Computed values

lead titanium oxide [Pm-3m, cubic] (P = 5 GPa) was studied in PBE, where its modulus of rigidity (Hill average) equals 100.3 GPa, its polycrystalline Young's modulus (Hill) equals 256.7 GPa, its elastic stiffness coefficient c11 equals 319.2 GPa, its elastic stiffness coefficient c12 equals 131.9 GPa and its elastic stiffness coefficient c44 equals 105.0 GPa. When PbTiO3 (P4mm) at ambient pressure is measured, the Young's modulus is 81 GPa (298 K). When PbTiO3 (cubic paraelectric, Pm-3m) at ambient pressure is measured, the C11 is 234 GPa (783 K) and the C44 is 62 GPa (783 K).
Within PBE, a nanosheet of ReMoS2Te2 (uniaxial ε = -1.2% along the shortest lattice translation) (remark: doubtful) is found to have a vacuum work function of 3.69 eV.
MoWS3Se [P3m1, trigonal] (biaxial ε∥ = -1.6%, (0001) plane) was studied in PET-OMat-S+D3(BJ) (machine-learned potential), where its atomic volume equals 17.6 Å^3/atom.
HfCs2Cl3I3 [R3m, rhombohedral] was studied in SevenNet-l3i5+D3(BJ) (machine-learned potential), where its elastic stiffness coefficient c44 equals 4.39 GPa.
Within PBE, TiZr2Pb3O9 [Amm2, orthorhombic] (biaxial ε∥ = -4.5%, (100) plane) is found to have an atomic volume of 13.5 Å^3/atom.
Within LDA, hexagonal molybdenum ditelluride (biaxial ε∥ = +1%, (0001) plane) (remark: without LO-TO splitting) is found to have a highest-frequency Γ mode without LO–TO splitting of 291 cm-1. Experiment gives unstrained MoTe2 (P63/mmc) a highest zone-centre phonon of 290 cm⁻¹ (micro-Raman).
Al12Ti [Im-3, cubic] was studied in SevenNet-0 (machine-learned potential), where its lowest optical-branch frequency at the BZ center (negative for an imaginary mode) equals 108.3 cm-1.
PdCoPt [Imm2, orthorhombic] was studied in PBEsol, where its atomic volume equals 13.5 Å^3/atom.
AlGa2As3 [P63mc, hexagonal] was studied in PET-MAD-S 1.6 (machine-learned potential), where its formation enthalpy equals -0.49 eV per atom.
MgSrSe2 [R-3m, rhombohedral] (biaxial ε∥ = -2.25%, (0001) plane) was studied in PBEsol, where its atomic volume equals 24.1 Å^3/atom.
Within PBEsol, LaB6 [Pm-3m] (on the lattice of YB6) is found to have a near-Fermi-level density of states (DOS, window half-width ≈ 0.2 eV) of 0.121 states/eV per atom, a modulus of rigidity (Hill average) of 148.2 GPa, a polycrystalline Young's modulus (Hill) of 359.9 GPa, an elastic stiffness coefficient c11 of 545.3 GPa, an elastic stiffness coefficient c12 of 42.56 GPa and an elastic stiffness coefficient c44 of 102.5 GPa. As measured, unstrained LaB6 (Pm-3m) has a Young's modulus of 479 GPa (298 K), a C11 of 453.3 GPa (single crystal, 300 K, sound velocity), a C12 of 18 GPa (single crystal, 200 K, ultrasonic) and a C44 of 84 GPa (single crystal, 200 K, ultrasonic).
Within MACE-MPA-0 (machine-learned potential), Al2SbP [Ima2, orthorhombic] is found to have a formation enthalpy of -0.32 eV per atom.